Computed values

1. Mg₁₁Zn₄TiS₁₆ (#121): DFT (r2SCAN) bulk elastic modulus 64 GPa
2. NiSc₂RuTe₂ (#122): r2SCAN+rVV10 bulk elastic modulus 119 GPa
3. Mg₃ZnSe₄ (#215): r2SCAN+rVV10 bulk elastic modulus 54 GPa
4. AlSF (P42/mmc): DFT (r2SCAN) bulk elastic modulus 125 GPa
5. Sc7W9C16 (R-3m): DFT (r2SCAN) bulk elastic modulus 286 GPa
6. alpha-ZnP2 (P43212): DFT (r2SCAN) bulk elastic modulus 77 GPa [measured: bulk modulus 62.91 GPa (listed as experimental)]
7. NiRhBi₄ (#8): r2SCAN+rVV10 bulk elastic modulus 52 GPa
8. Na₂Sr₄(O₂)₅ (#15): DFT (r2SCAN) bulk elastic modulus 57 GPa
9. LiThPtIn (#216): DFT (r2SCAN) bulk elastic modulus 106 GPa
10. Ca3V2O8 (Fddd): DFT (r2SCAN) bulk elastic modulus 86 GPa [measured: Ca3V2O8 (trigonal whitlockite-related, R3c): bulk modulus 69 GPa (296 K, high-pressure synchrotron powder XRD)]
11. pyrochlore Y₂Ge₂O₇: r2SCAN+rVV10 bulk elastic modulus 221 GPa
12. TiMo₅HTe₈ (#144): DFT (r2SCAN) bulk elastic modulus 37 GPa
13. NaSr₄GaAs₂Te₃ (#14): r2SCAN+rVV10 bulk elastic modulus 39 GPa
14. Al(IO₃)₃ (#173): DFT (r2SCAN) bulk elastic modulus 40 GPa
15. CaPbS₂ (#123): r2SCAN+rVV10 bulk elastic modulus 61 GPa
16. Ag₁₁V₁₂O₃₆ (#8): DFT (r2SCAN) bulk elastic modulus 82 GPa
17. La₂AsF₂ (#164): DFT (r2SCAN) bulk elastic modulus 81 GPa
18. RbTa₂₂Nb₄S₄ (#123): DFT (r2SCAN) bulk elastic modulus 105 GPa
19. CdIr₂Se₄ (#227): r2SCAN+rVV10 bulk elastic modulus 104 GPa
20. LiMgVO₄ (#63): r2SCAN+rVV10 bulk elastic modulus 108 GPa
21. HfGa₂Al (#119): DFT (r2SCAN) bulk elastic modulus 116 GPa
22. SrB2O3F2 (P31m): DFT (r2SCAN) bulk elastic modulus 95 GPa
23. InAlN2 (P1): r2SCAN+rVV10 bulk elastic modulus 175 GPa
24. PbBAsO₅ (#144): DFT (r2SCAN) bulk elastic modulus 91 GPa
25. TaCu7P4 (P-43m): DFT (r2SCAN) bulk elastic modulus 132 GPa
26. KZrBi (I4/mmm): r2SCAN+rVV10 bulk elastic modulus 32 GPa
27. Cu₂Ti₅O₁₂ (#2): r2SCAN+U+rVV10 bulk elastic modulus 168 GPa
28. ScCoRuSi (#216): DFT (r2SCAN) bulk elastic modulus 205 GPa
29. Sn₂W₈Se₁₁S₁₂ (#147): r2SCAN+rVV10 bulk elastic modulus 46 GPa
30. NiGaSb (F-43m): DFT (r2SCAN) bulk elastic modulus 105 GPa
31. Nb₇Pd₄Pt₁₂Au₄ (#8): DFT (r2SCAN) bulk elastic modulus 228 GPa
32. Li₁₂Fe₁₆SiO₃₂ (#215): r2SCAN+U bulk elastic modulus 129 GPa